| Compound | Space group | observed | Theory | Elastic shear modulus [GPa] | Young's modulus (Y) [GPa] | Poisson's ratio | Volumetric mass density [g/cc] | B [GPa] | Universal anisotropy index (5G_V/G_R + K_V/K_R − 6) |
|---|---|---|---|---|---|---|---|---|---|
| CrMn2Ge | F-43m | - | r²SCAN | 25.8 | 71.1 | 0.38 | 6.66 | 95.7 | 36 |
| SrBr2·H2O | Pnma | - | r²SCAN | 13.6 | 35.4 | 0.30 | 3.87 | 28.8 | 0.13 |
| NiAs-type AlAs | - | bulk modulus 73 GPa (NiAs type, high-pressure phase, extrapolated to zero pressure, EDXD); AlAs (F-43m): shear modulus 42.4 GPa, Young's modulus 116 GPa, Poisson's ratio 0.27; AlAs (zincblende, F-43m): density 3.76 g/cm³ | r²SCAN | 42.5 | 111 | 0.30 | 4.68 | 93.3 | 0.46 |
| Cd2Ge2As3P | C2 | - | r2SCAN+rVV10 | 32.6 | 84.2 | 0.29 | 5.37 | 66.9 | 0.72 |
| TaTi3C2As2 | P3m1 | - | r²SCAN | 108 | 274 | 0.26 | 7.67 | 191 | 0.79 |
| Nb5Ta2 | I4/mmm | - | r²SCAN | 30.0 | 85.2 | 0.42 | 10.9 | 183 | 1.9 |
| SrSbS2F | P-1 | - | r2SCAN+rVV10 | 18.3 | 46.2 | 0.26 | 4.32 | 30.1 | 1.4 |
| Rh4FeCoS8 | F-43m | - | r²SCAN | 48.2 | 125 | 0.30 | 5.43 | 106 | 0.00 |
| ErSi | Cmcm | density 7.852 g/cm³ (TlI type, X-ray) | r²SCAN | 72.4 | 175 | 0.21 | 7.79 | 99.4 | 0.49 |
| Y8Cu2S | C2/m | - | r²SCAN | 25.2 | 64.9 | 0.29 | 4.78 | 50.7 | 0.57 |
| Al7Zn4Y3 | C2/m | - | r²SCAN | 59.1 | 144 | 0.22 | 4.63 | 85.5 | 0.21 |
| PdRuTi4 | P4/mmm | - | r²SCAN | 80.3 | 207 | 0.29 | 7.13 | 162 | 0.17 |
| ZnO | P63mc | ZnO (hexagonal, P63mc): Young's modulus 122 GPa (293 K, polycrystal average from single-crystal data), Poisson's ratio 0.358 (293 K, polycrystal average from single-crystal data); ZnO (wurtzite (B4), P63mc): bulk modulus 144 GPa (ultrasonic pulse technique); ZnO (zincite, P63mc): shear modulus 46.3 GPa (single crystal, 298 K, constant electric field), density 5.675 g/cm³ (298 K, theoretical, from X-ray diffraction) | r²SCAN | 41.4 | 114 | 0.37 | 5.73 | 150 | 0.26 |
| LiRb2AsO4 | Cmc21 | - | r²SCAN | 13.6 | 36.6 | 0.34 | 3.93 | 38.5 | 1.7 |
| C4H4N4O2Zn | P21/c | - | r2SCAN+rVV10 | 10.2 | 26.0 | 0.27 | 2.32 | 17.0 | 1.4 |
| Ga2TiO5 | P21 | - | r²SCAN | 76.7 | 204 | 0.33 | 5.02 | 197 | 0.40 |
| GaZnCr4N2 | P-6m2 | - | r²SCAN | 107 | 256 | 0.20 | 6.62 | 141 | 0.03 |
| TcBe22 | Fd-3m | - | r²SCAN | 160 | 346 | 0.08 | 2.60 | 137 | 0.01 |
| MnP2O6 | C2/c | MnP2O6 (amorphous): density 2.92 g/cm³ (melt-quenched glass) | r2SCAN+U | 29.5 | 75.5 | 0.28 | 3.09 | 54.8 | 0.97 |
| InTi2Hf3 | Cmmm | - | r²SCAN | 36.5 | 98.1 | 0.34 | 10 | 104 | 3.2 |
| ZnAuBa | P63/mmc | - | r²SCAN | 10.1 | 28.2 | 0.39 | 7.94 | 41.4 | 0.56 |
| NbPdBa2O6 | Fm-3m | - | r²SCAN | 26.6 | 75.6 | 0.42 | 6.89 | 156 | 44 |
| Zr5InBi3 | P63/mcm | - | r²SCAN | 56.0 | 142 | 0.27 | 9.56 | 103 | 0.17 |
| KO3 | I4/mcm | - | r²SCAN | 10.9 | 28.1 | 0.29 | 2.21 | 22.2 | 0.25 |
| Al5Ag5Ba2 | Amm2 | - | r²SCAN | 34.5 | 87.2 | 0.27 | 5.94 | 61.9 | 0.24 |
| Zr4MgN5 | I4/m | - | r²SCAN | 168 | 409 | 0.22 | 6.49 | 243 | 0.07 |
| AuAg4 | C2/m | - | r²SCAN | 30.5 | 83.8 | 0.38 | 12 | 112 | 1.3 |
| CaPd8Al4 | I4/mmm | - | r²SCAN | 51.6 | 138 | 0.34 | 8.15 | 142 | 0.47 |
| LuVO4 | Cmcm | LuVO4 (I41/amd): bulk modulus 147 GPa (powder, high-pressure X-ray diffraction in methanol-ethanol); LuVO4 (zircon type, I41/amd): density 6.23 g/cm³ | r²SCAN | 42.4 | 108 | 0.28 | 5.61 | 73.4 | 0.82 |
| Nb3Te4 | C2/m | Nb3Te4 (P63/m): bulk modulus 70 GPa (synchrotron powder X-ray diffraction in a diamond anvil cell) | r²SCAN | 43.1 | 107 | 0.24 | 7.52 | 67.8 | 0.39 |
| Sr4BiNTe | I4mm | - | r2SCAN+rVV10 | 24.7 | 61.9 | 0.25 | 5.30 | 41.8 | 0.29 |
| Al3Zn2Ag3 | P-1 | - | r²SCAN | 29.5 | 80.2 | 0.36 | 6.98 | 94.9 | 1.6 |